First-principles data

Task: estimate the PET-OMat-S (machine-learned potential) result for a neutral Te-on-Mg antisite (TeMg) in PbMgSeTe (R3m, No. 160) (28-atom simulation cell, with respect to the elemental phases).
Answer: ΔE_f 2.90 eV

Task: estimate the GGA-PBEsol result for the (110) face of LiMgPtSn (F-43m, No. 216) (d_slab = 4.5 Å).
Answer: surface formation energy 0.95 J/m^2

Task: estimate the GGA-PBEsol result for the (10-10) face of Sc₂InAl₃N₆ (P31m, No. 157) (d_slab = 14.8 Å).
Answer: surface formation energy 1.44 J/m^2

Q: What does HSEsol give for ScSbSe₂Te (R3m, No. 160)?
A: The calculated band gap is 0.72 eV.

Task: estimate the DFT-LDA result for the (0001) surface of beta-Si3N4 (P63/m) (5.9 Å film).
Answer: E_vac − E_VBM 6.59 eV

Task: estimate the DFT-LDA result for the (11-20) face of breithauptite (NiSb) (d_slab = 3.9 Å).
Answer: near-Fermi-level density of states (DOS, window half-width ≈ 0.4 eV) 0.539 states/eV per atom

Task: estimate the HSE result for the (001) face of HfTiO₄ (P2/c, No. 13) (d_slab = 10.2 Å).
Answer: calculated band gap 3.67 eV
In experiments on HfTiO4 (orthorhombic, Pbcn), the optical gap is 3.42 eV (film, annealed, indirect allowed transition, XPS Hf:Ti 0.38:0.62, optical absorption).

Task: estimate the r²SCAN result for a B-for-Al substitution (BAl) (next to 5 Al and 7 Cu) in Cu₃Al₄ (C2/m, No. 12) (sublattice concentration 1/20) (remark: doubtful: it includes the strain energy of another functional's geometry).
Answer: substitution energy E_sub 1.78 eV

Q: What does MACE-MPA-0 (machine-learned potential) give for TaNbAsP (P3m1, No. 156)?
A: The elastic stiffness coefficient c44 is 142.0 GPa, the Poisson's ratio (Hill) is 0.256, the polycrystalline longitudinal sound velocity is 5.826 km/s, the transverse elastic wave velocity in the polycrystal is 3.335 km/s and the θ_D^el is 434.7 K.

Q: What does GGA-PBE give for PbSb2O6-type SrSb₂O₆?
A: The V/N is 15.1 Å3/atom.
Measurements on it find a volume of 14.35 Å³/atom (294 K, diffraction).

Task: estimate the GGA-PBEsol result for ZrNbCN (R3m, No. 160).
Answer: near-Fermi-level density of states (DOS, window half-width ≈ 0.4 eV) 0.321 states/eV per atom

Task: estimate the r²SCAN result for a (110)-oriented film of NiCuAl (ca. 12 Å thick, outermost aluminum exchanged for tin).
Answer: near-Fermi-level density of states (DOS, window half-width ≈ 0.2 eV) 0.480 states/eV per atom

Task: estimate the PBEsol+D3(BJ) result for a neutral interstitial Li atom (Liᵢ) in Al₃PAs₂ (P3m1, No. 156) (24 atoms/cell) (remark: doubtful).
Answer: cell spin magnetic moment 0.297 μB and largest atomic spin magnetic moment 0.020 μB

Task: estimate the GGA-PBE result for the (11-20) face of Sc₃AlN₄ (R-3m, No. 166) (d_slab = 7.8 Å).
Answer: nearest-neighbor distance averaged over all atoms 2.081 Å, slab thickness between the outermost nuclei 6.258 Å and shortest interatomic distance d_min 1.941 Å

Task: estimate the r2SCAN+rVV10 result for SnGeBi₄Te₈ (C2/m, No. 12).
Answer: formation energy -0.23 eV per atom

Q: What does SCAN give for Ti substituting for Al in GaAlAsSb (P3m1) (1 in 9) (remark: doubtful: it includes the strain energy of another functional's geometry)?
A: The substitution energy E_sub is 0.98 eV.